Calculated properties

crystal, symmetry, case, expt., theory, result
MnCr2GeSe6, No. 146, -, -, DFT (r2SCAN), ΔE_f -0.60 eV atom⁻¹
Mo15Sn2Se19, No. 167, biaxially strained by -1% in the (0001) plane, -, DFT (r2SCAN), mean atomic volume 22.2 Å³ per atom
CuAu2Sn4, No. 12, -, -, MACE-MPA-0 (machine-learned potential), mean atomic volume 23.4 Å³ per atom
Ta3N5, No. 63, biaxially strained by -0.5% in the (100) plane, unstrained Ta3N5 (Cmcm): volume = 12.73 Å³/atom (diffraction), CHGNet 0.3.0 (machine-learned potential), mean atomic volume 13.0 Å³ per atom